DFT-r2SCAN run on RbUO3 in Pm-3m finished: density = 7.59 g/cm³, energy above competing phases = -65 meV/atom, cohesive energy = 6.13 eV/atom
r2SCAN+rVV10 run on LiBO2 in #39 finished: energy of formation = -2.52 eV/atom; vs observed: LiBO2 (P21/c): formation enthalpy = -1017.9 kJ/mol, or -2.6375 eV/atom
DFT-r2SCAN run on Au-Zn compound Au3Zn in #127 finished: energy of formation = -0.12 eV/atom
r2SCAN+rVV10 run on thallium zinc bromide Tl2ZnBr4 in #227 finished: net moment = 0.00 μB/atom
DFT-r2SCAN run on sodium beryllium hydride NaBeH3 in #4 finished: density = 1.12 g/cm³, energy above competing phases = 7 meV/atom, cohesive energy = 2.63 eV/atom
DFT-r2SCAN run on MnNi2TeO6 in #146 finished: net moment = 0.50 μB/atom
DFT-PBE run on CsVF3 in P63/mmc finished: net moment = 0.00 μB/atom
r2SCAN+U run on Zn3Fe3O8 in C2/m finished: energy of formation = -1.61 eV/atom
r2SCAN+U+rVV10 run on manganese vanadium oxide MnVO4 in #12 finished: largest atomic moment = 3.28 μB, magnetisation = 0.00 T, lead of parallel spins over the best other order = -2 meV per magnetic atom
DFT-PBE run on titanium sulfide TiS in #187 finished: energy of formation = -1.49 eV/atom; vs observed: TiS (P63/mmc): formation enthalpy = -269.8 kJ/mol (thermochemical tables of Kubaschewski et al.)
DFT-PBE run on Ta2VRu3 in Cmmm finished: net moment = 0.00 μB/atom
DFT-r2SCAN run on EuSb3O8 in #5 finished: net moment = 0.50 μB/atom
r2SCAN+rVV10 run on 2H-MoS2 in P63/mmc finished: energy of formation = -0.99 eV/atom; vs observed: formation enthalpy = -275.7 kJ/mol (hexagonal, 298 K)
HSEsol run on Ba3GeCl2 in Pnma finished: calculated least direct gap = 0.44 eV, density = 4.27 g/cm³, energy above competing phases = 60 meV/atom
DFT-r2SCAN run on Li3Ni3In2 in Pn-3m finished: density = 6.45 g/cm³, energy above competing phases = 97 meV/atom, cohesive energy = 3.07 eV/atom, states at Fermi level = 0.48 per eV per atom
DFT-r2SCAN run on Fe-Rh compound FeRh3 in #139 finished: net moment = 0.00 μB/atom
DFT-HSE06 run on NaPH2 in #136 finished: calculated band gap = 2.82 eV
r2SCAN+rVV10 run on B2 SrO finished: volume = 14.7 Å³/atom; vs observed: SrO (Fm-3m): volume = 17.19 Å³/atom (298 K, diffraction)
DFT-r2SCAN run on nickel platinum boride NiPt2B2 in #194 finished: shear modulus = 78 GPa, Young's modulus = 210 GPa
r2SCAN+U run on lanthanum manganese iron oxide La2MnFeO6 in #148 finished: density = 6.74 g/cm³, energy above competing phases = 41 meV/atom
r2SCAN+U run on manganese ruthenium oxide MnRuO3 in #62 finished: density = 6.52 g/cm³, states at Fermi level = 0.255 per eV per atom
r2SCAN+rVV10 run on U2PbO4Cl4 in #12 finished: volume = 22.6 Å³/atom
r2SCAN+rVV10 run on lanthanum niobium sulfide La3NbS6 in #167, non-spin-polarized finished: volume = 22.4 Å³/atom
DFT-HSE06 run on BeCu2SiSe4 in #121 finished: calculated least direct gap = 1.75 eV